First-principles data

At the WC level, AlSc3O (Pm-3m, #221) shows a calculated energy gap of 0.00 eV. According to DFT-LDA, Ge6SSeTe4 (P3m1, #156) ((0001)-plane biaxial strain: -1%) has a calculated energy gap of 0.27 eV. According to r2SCAN meta-GGA, BaAl2AgSi (I4mm) has a calculated energy gap of 0.00 eV. At the AK13 level, In3PAs2 (Cmc21, #36) shows a calculated energy gap of 1.00 eV. Experimentally, In3PAs2 (alloy, F-43m) has a band gap of 0.7 eV (0 K, transmission edge and photoluminescence). According to DFT-LDA, ReBa2AgO6 (Fm-3m, #225) has a calculated energy gap of 0.94 eV. According to HISS, Pb2SeTe (R3m) has a calculated energy gap of 1.19 eV. In experiments on PbSe0.5Te0.5 (alloy, Fm-3m), the band gap is 0.3 eV (300 K, optical gap). According to HSE06 hybrid DFT, Mg3Si2 (P4/mbm) has a calculated energy gap of 0.00 eV. At the HSE06 hybrid DFT level, NbAlO4 (F-43m, #216) (at the lattice parameters of GaNbO4) shows a calculated energy gap of 6.45 eV. At the r2SCAN+D3(BJ) level, HgF (I4/mmm, #139) (2 GPa) (remark: doubtful: two programs disagree under rVV10) shows a calculated energy gap of 1.41 eV. According to GLLB-SC, tetragonal SiS2 (I-42d, #122) ((110)-plane biaxial strain: +0.8%) has a calculated energy gap of 5.39 eV. At the r2SCAN meta-GGA level, IrRu5CrTi (Amm2, #38) (12 GPa) shows a calculated energy gap of 0.00 eV. According to GGA-PBEsol, D019 Ir3Mo ((11-20) plane strained biaxially by +2.4%, remaining dimensions unchanged) has a calculated energy gap of 0.00 eV. According to r2SCAN+D3(BJ), SrMg2Se3 (Immm) has a calculated energy gap of 2.65 eV. According to HSE06 hybrid DFT, HfTeH2 (R3m, #160) has a calculated energy gap of 0.80 eV. According to HSE06 hybrid DFT, CsRb2MgBr5 (Immm) has a calculated energy gap of 4.98 eV. According to BEEF-vdW, 1T-NbSe2 (P-3m1) (+1.8% shear strain between [11-20] and [0001]) has a calculated energy gap of 0.00 eV. When unstrained NbSe2 (P63/mmc) is measured, the band gap is 0 eV (a metal, no gap). According to r2SCAN meta-GGA, SnAg2GeBr6 (R3, #146) (ε = -4.5% along [0001], all other strain components zero) has a calculated energy gap of 2.77 eV. According to HSE06 hybrid DFT, TiRh4 (I4/mmm) has a calculated energy gap of 0.00 eV. At the WC level, CaBa2C3N6 (C2/m, #12) shows a calculated energy gap of 3.27 eV. At the DFT-LDA level, Ru3Al (Fm-3m) shows a calculated energy gap of 0.00 eV. According to CAM-B3LYP, CdGeN2 (I-42d, #122) has a calculated energy gap of 5.06 eV. According to DFT-LDA, GaS (R3m, #160) has a calculated energy gap of 1.43 eV. When GaS (3-layer polytype, R3m) is measured, the band gap is 2.53 eV (nanostructure, optical). According to HSE06 hybrid DFT, MgPb4S5 (Immm) has a calculated energy gap of 0.93 eV. At the PBE0+SOC level, Sn4Pb2Te3Se3 (C2/m, #12) shows a calculated energy gap of 0.57 eV. At the SOGGA level, Cu2SrSiS4 (I-42m, #121) ((001)-plane biaxial strain: +3.6%) shows a calculated energy gap of 0.72 eV. In the lab, unstrained Cu2SrSiS4 (trigonal) shows a band gap of 3.4 eV. At the HSE06 hybrid DFT level, NH4I (Imm2, #44) (at the lattice parameters of NH4At) (remark: doubtful: the pseudopotential, basis or grid may have caused an error) shows a calculated energy gap of 7.84 eV. At the GLLB-SC level, B2AsSb (P-4m2, #115) (applied [100]–[001] shear of +1.5%) shows a calculated energy gap of 1.18 eV. According to evGW0@r2SCAN, Cs2MgI3Br (Immm) has a calculated energy gap of 5.47 eV. According to vdW-DF-cx, RbF2 (I4/mmm) has a calculated energy gap of 0.00 eV. According to HSE06 hybrid DFT, GaCsAsH (P3m1, #156) has a calculated energy gap of 1.60 eV. According to HSE06 hybrid DFT, V4WC5 (P-6m2, #187) has a calculated energy gap of 0.00 eV. At the PBEsol0 level, Pb6S5Se (C2/m, #12) shows a calculated energy gap of 1.19 eV.